First-principles data

At the GGA-PBE level, TiAg₃ (Imm2) shows a ρ of 8.759 g/cm³, a mean nearest-neighbour distance of 2.864 Å, a cell parameter a of 2.864 Å, a cell parameter along the b axis of 9.732 Å, a c of 5.054 Å and an average distance from Ti to its 12 nearest neighbors of 2.923 Å.
At the r2SCAN+rVV10 level, Sc₂Ge₂Te₅ (P3̄m1) shows a cell parameter a of 4.171 Å and a c of 17.09 Å.
At the GGA-PBEsol level, the (11-20) surface of Mo2N (R-3m) (4.4 Å film) shows a vacuum work function of 4.06 eV. In the lab, Mo2N (phase not stated) shows a work function of 5.33 eV.
At the LDA level, Heusler MnNi2Ge (Fm-3m) shows an electronic DOS in a window of about ±0.2 eV centered on the Fermi energy of 0.636 states/eV per atom, a Fermi velocity averaged over the Fermi surface of 4.163 10⁵ m/s, an electron spin polarization in an energy window around E_F of -24.01 % and a max. atomic spin moment m_s of 3.583 μB.
According to PBE+D3(BJ), the Cl_Se defect (site 4 of 4) in NbWSe₄ (P3̄m1) (1 in 24) has a substitution energy E_sub of -1.02 eV.
At the GGA-PBE level, K₂O (P3̄) shows a V/N of 21.6 Å^3/atom. Measurements on K2O (Fm-3m) find a volume of 22.22 Å³/atom (diffraction).
At the PW91 level, a (110) film of RuNi (about 9 Å thick ({100} on the underlying cubic axes)) shows a calculated band-gap energy of 0.00 eV.
According to GGA-PBEsol, the (100) face of InI (Cmcm) (7.1 Å film) has a VBM depth below vacuum of 5.00 eV.
According to PBEsol+D3(BJ), chalcopyrite ZnGeP₂ (I4̄2d) has a directionally averaged hole effective mass (harmonic mean) of 0.170 mₑ. In experiments on it, the hole mass is 0.5 m_e (chalcopyrite).
At the GGA-PBEsol level, the (112̄0) face of MnSb (P6₃/mmc) (6.0 Å film) shows a mean nearest-neighbour distance of 2.657 Å, a slab thickness between the outermost nuclei of 4.101 Å and a minimum nearest-neighbour distance of 2.628 Å.
At the GGA-PBEsol level, the (100) face of RuCoGeSi (P2₁) (4.6 Å film) shows a vacuum work function of 4.58 eV.
At the GGA-PBE level, the (111) face of L12 Ni₃Fe (6.1 Å film) shows a mean nearest-neighbour distance of 2.472 Å, a slab thickness between the outermost nuclei of 4.039 Å and a minimum nearest-neighbour distance of 2.466 Å.